DFT results

Formula & Space group & Case & lab value & Method & Shear modulus of elasticity [GPa] & Tensile modulus [GPa] \\
\hline
beta-Fe2O(PO4) & I41/amd & - & - & DFT-PBE & 56 & 150 \\
YIrGa & P-62m, No. 189 & ISPIN = 1 & - & DFT-r2SCAN & 40 & 108 \\
FeSi-type OsSi & - & - & - & DFT-PBE & 80 & 213 \\
RbSc(CO3)2 & R-3 & - & - & DFT-r2SCAN & 24 & 61 \\
Ni2In3 & P-3m1 & - & - & DFT-PBE & 47 & 120 \\
LiBO & Imma, No. 74 & - & - & DFT-PBE & 101 & 247 \\
VSi2O6 & P-1 & - & - & r²SCAN+rVV10 & 25 & 64 \\
Re2B2P & P63/mmc & - & - & DFT-PBE & 178 & 445 \\
KW(PO4)2 & C2/m, No. 12 & - & - & DFT-r2SCAN & 26 & 64 \\
alpha-Ti3SiC2 & - & - & shear modulus 133 GPa (approximate), Young's modulus 339 GPa (polycrystal) & DFT-r2SCAN & 148 & 354 \\
GdCrBeB6 & Imm2, No. 44 & - & - & DFT-PBE & 156 & 371 \\
SiCl & P-3m1, No. 164 & - & - & r²SCAN+rVV10 & 16 & 39 \\
ScBe2 & Fd-3m & - & - & DFT-PBE & 68 & 164 \\
CoFeO2(OH)2 & Pm, No. 6 & - & - & r²SCAN+U & 106 & 260 \\
GdIrSi3 & I4mm, No. 107 & - & - & DFT-r2SCAN & 68.6 & 176 \\
Pd3Pt3Cu2Zn4 & P4/mmm, No. 123 & - & - & DFT-r2SCAN & 48 & 131 \\
β-Y2Si2O7 & C2/m & - & shear modulus 65 GPa, Young's modulus 188 GPa (beta (type C), ceramic, 300 K, nanoindentation) & DFT-r2SCAN & 62 & 164 \\
ThAu2Ge2 & C2/m, No. 12 & - & - & DFT-r2SCAN & 36.5 & 98 \\
Ti2VMoC4 & I4/mmm, No. 139 & - & - & DFT-r2SCAN & 215 & 521 \\
VFeB & P-62m, No. 189 & - & - & DFT-PBE & 181 & 444 \\
Ca2P2Se6 & P21/c, No. 14 & - & - & r²SCAN+rVV10 & 20 & 50 \\
V2CO & R-3m, No. 166 & - & - & DFT-PBE & 112 & 293 \\
Heusler Pd2HfAl & Fm-3m & - & - & DFT-r2SCAN & 22 & 64 \\
Pb2TiO6 & P42/mnm, No. 136 & - & - & DFT-r2SCAN & 71 & 187 \\